Simulation summary

| formula | space group | system | method | volume [Å³/atom] | experiment |
|---|---|---|---|---|---|
| BaCaTiO4 | I4mm | - | DFT (PBEsol) | 13.8 | - |
| KScZr$_{2}$O$_{6}$ | P4/mmm, #123 | - | MACE-MPA-0 (machine-learned potential) | 14.1 | - |
| Cs2AgInI6 | Fm-3m | - | DFT (r2SCAN) | 42.2 | - |
| YGa$_{2}$Al$_{3}$N$_{6}$ | P3m1, #156 | +3% biaxial strain in the (11-20) plane | DFT (PBE) | 12.7 | - |
| Y2ScAlN4 | R3m | - | DFT (PBEsol) | 12.0 | - |
| NbTiCSi | P4/mmm, #123 | at 3 GPa | PET-MAD-S 1.6 (machine-learned potential) | 13.4 | - |
| Pb$_{2}$CGe | P-6m2, #187 | - | DFT-LDA | 23.7 | - |
| ideal beta-cristobalite silicon dioxide | - | +0.5% biaxial strain in the (111) plane | PET-OMAD-S+D3(BJ) (machine-learned potential) | 17.1 | unstrained SiO2 (Fd-3m): volume = 15.04 Å³/atom (diffraction) |